First-principles data

Task: estimate the r2SCAN result for Sc2Pt6Zn11 (R-3m).
Answer: highest vibration at Γ, without the longitudinal shift 291 cm⁻¹, lowest optical vibration 27 cm⁻¹ and frequency of Sc in step with its own copies 158 cm⁻¹

Q: What does HSE06 give for ZnCd2HgSe4 (Pmn2_1, No. 31)?
A: The calculated least direct gap is 1.28 eV.

Task: estimate the r2SCAN with the coupling to phonons result for trigonal BaSi2.
Answer: Sommerfeld coefficient γ in r2SCAN, with any correction for spin-orbit coupling 2.67 mJ/(mol K²)

Task: estimate the r2SCAN+rVV10 result for Y3NTe3 (P2_1/c, No. 14).
Answer: shear modulus 24 GPa and Young's modulus 62 GPa

Q: What does MS2 give for TaAgO3 (R-3c, No. 167)?
A: The net magnetic moment is 0.00 μB per atom.

Task: estimate the r2SCAN+U result for Fe2BaO4 (P6_3, No. 173).
Answer: formation energy -2.16 eV per atom

Q: What does r2SCAN+rVV10 give for MgMoN2 (P63/mmc)?
A: The volume is 9.6 Å³ per atom.
Experiment gives MgMoN2 (P63/mmc) a volume of 9.68 Å³/atom (298 K, diffraction).

Task: estimate the r2SCAN result for MgB2O4 (I-4).
Answer: formation energy -2.71 eV per atom